## monoclinic Bi$_3$SbO$_2$S$_4$ (space group Cm)
r2SCAN results
mean atomic volume: 22.7 Å3/atom

## Pb6Te3SeS2 (space group Pmmm)
HISS results
mean atomic volume: 30.8 Å3/atom

## orthorhombic In$_2$STe$_2$ (space group Imm2)
PET-OMAD-S (machine-learned potential) results
mean atomic volume: 31.7 Å3/atom

## CsRbK2Ca4Sb4 (space group I4mm)
HSE06 results
mean atomic volume: 41.1 Å3/atom

## rhombohedral KN$_3$ (space group R$\bar{3}$m)
PBEsol results
mean atomic volume: 19.8 Å3/atom
measured: KN3 (I4/mcm): volume = 16.62 Å³/atom (diffraction)

## orthorhombic CaPdAl$_2$Ge (space group Fmm2)
PET-MAD-S 1.6 (machine-learned potential) results
mean atomic volume: 19.1 Å3/atom

## Pb4CdS5 (space group Immm)
PBEsol results
mean atomic volume: 24.5 Å3/atom

## tetragonal NiAuSn$_4$ (space group P4/mmm)
r2SCAN results
mean atomic volume: 22.7 Å3/atom

## cubic HfFe$_4$Ni (space group F$\bar{4}$3m)
PET-OMat-S (machine-learned potential) results
mean atomic volume: 12.7 Å3/atom

## rhombohedral Co$_3$AgCu$_3$ (space group R3m)
r2SCAN results
mean atomic volume: 12.1 Å3/atom

## triclinic Zn$_4$In$_4$GaGe$_3$ (space group P1)
SevenNet-l3i5 (machine-learned potential) results
remark: doubtful: it relaxed to a cell whose proportions differ from the given one's by over 8%
mean atomic volume: 21.0 Å3/atom

## hexagonal LaNiGa (space group P6$_3$/mmc)
PBEsol results
mean atomic volume: 20.4 Å3/atom
measured: LaNiGa (P21/c): volume = 20.64 Å³/atom (diffraction)

## monoclinic Sc$_2$Pd$_3$Au$_4$ (space group C2/m)
HSE06 results
mean atomic volume: 16.9 Å3/atom

## monoclinic MgSc$_5$CuNi$_5$ (space group Cm)
PBEsol results
mean atomic volume: 15.2 Å3/atom

## Zr6CN4O (space group C2)
PBEsol results
mean atomic volume: 12.0 Å3/atom

## monoclinic Zr$_3$PdNi$_3$P$_4$ (space group Pm)
SevenNet-l3i5 (machine-learned potential) results
mean atomic volume: 15.4 Å3/atom

## La3Rh2InGa2 (space group Amm2)
r2SCAN results
mean atomic volume: 24.2 Å3/atom

## trigonal Sr$_2$NiCu$_3$Si$_2$ (space group P3m1)
MACE-MPA-0 (machine-learned potential) results
mean atomic volume: 19.7 Å3/atom

## Sr6SiGeN6 (space group R3)
r2SCAN results
mean atomic volume: 18.6 Å3/atom

## orthorhombic Al$_2$GeO$_5$ (space group Cmcm)
rigid-ion Morse (force field) results
remark: doubtful: it relaxed to a cell whose proportions differ from the given one's by over 8%
mean atomic volume: 9.8 Å3/atom

## hexagonal KLiS (space group P6$_3$/mmc)
r²SCAN+D3(BJ)-ATM results
mean atomic volume: 22.2 Å3/atom

## vacancy-ordered double perovskite rubidium hexaiodopalladate
MACE-MPA-0 (machine-learned potential) results
mean atomic volume: 41.1 Å3/atom
measured: volume = 38.87 Å³/atom (diffraction)

## Sc3Ga (space group Pm-3m)
r²SCAN+SOC results
mean atomic volume: 20.9 Å3/atom

## V3Cr4W (space group Im-3m)
MACE-MPA-0 (machine-learned potential) results
mean atomic volume: 12.9 Å3/atom